crystal & symmetry & functional & result & measured \\
\hline
ordered TiSb$_{0.25}$As$_{0.5}$P$_{0.25}$ & P-3m1 & DFT-r2SCAN & 4s-projected electron count per As site in the occupied bands 1.6; centre of gravity of the occupied As 4s states with respect to the Fermi energy -11.41 eV; 4p-projected electron count per As site in the occupied bands 3.9; centre of gravity of the occupied As 4p states with respect to the Fermi energy -3.45 eV; 3p-projected electron count per P site in the occupied bands 3.9; centre of gravity of the occupied P 3p states with respect to the Fermi energy -4.08 eV & - \\
YHo$_3$Na$_4$Se$_8$ & R-3m & r2SCAN+rVV10 & average volume per atom 25 Å³/atom & - \\
Al$_{12}$Cu$_6$Ba & R-3m & DFT-r2SCAN & average volume per atom 17 Å³/atom & - \\
monoclinic C2H7AgN6O & P2_1/c & r2SCAN+rVV10 & average volume per atom 9 Å³/atom & volume = 9.47 Å³/atom (296 K, diffraction) \\
VYSe$_4$ & P-1 & DFT-HSE06 & computed lowest direct bandgap 1.90 eV; computed band gap with SOC 1.75 eV & - \\
Hf2Cr3Mn & C2/m & DFT-r2SCAN & computed E$_{gap}$ 0.0 eV & - \\
Pd$_2$CsTe$_3$ & P-3m1 & r2SCAN+rVV10 & V$_{zz}$(Cs) -3.58 ×10²¹ V/m²; electric field gradient asymmetry η at the cesium nucleus 0.00; modulus of the cesium nuclear quadrupole coupling e²Qq/h 0.297 MHz; highest pure quadrupole resonance frequency of cesium 0.064 MHz; V$_{zz}$(Te) -11.9 ×10²¹ V/m²; electric field gradient asymmetry η at the tellurium nucleus 0.52 & - \\
tetragonal LaPrO2Br2 & P4mm, No. 99 & r2SCAN+rVV10 shifted to the HSE06 gap & long-wavelength refractive index 2.06; electronic contribution to the dielectric constant 4.23; refractive index n (λ = 589 nm) 2.10; optical anisotropy Δn in the long-wavelength limit 0.042; birefringence at a wavelength of 589 nm 0.043; V-number 36 & - \\